Calculated properties

SCAN gives cubic KTaO3 (ε_biax = +1.5% in the (001) plane, all other strains zero) a calculated E_g^dir of 3.090 eV. When unstrained KTaO3 (Pm-3m) is measured, the smallest direct gap is 4.35 eV (single crystal, spectroscopic ellipsometry). HSE06@PBE predicts that GaAs (at 4 gigapascals) has a calculated E_g^dir of 1.713 eV. In the lab, GaAs (F-43m) at ambient pressure shows a band gap of 1.4 eV (300 K). HSE06 hybrid DFT gives Zr2N2S in No. 164 (biaxial ε_∥ = -1%, (0001) plane) a calculated E_g^dir of 2.762 eV. DFT (PBE) gives cubic diamond (C) (+1.6% strain along the [001] axis, no transverse cell relaxation) a calculated E_g^dir of 5.434 eV. As measured, unstrained C (diamond, Fd-3m) has a smallest direct gap of 7.3 eV. PBE0 gives GaN a calculated E_g^dir of 3.928 eV. In experiments on it, the band gap is 3.4 eV (wurtzite, at Γ). r2SCAN+rVV10 gives KCl a calculated E_g^dir of 5.821 eV. Measurements on it find a band gap of 8.7 eV. HSE06@PBE predicts that dolomite CaMgC2O6 in No. 148 (ε_biax = -3% in the (0001) plane, all other strains zero) has a calculated E_g^dir of 7.717 eV. DFT (PBE) predicts that TiSi3C4 in P-4m2 (+2% biaxial strain in the (001) plane) has a calculated E_g^dir of 1.401 eV.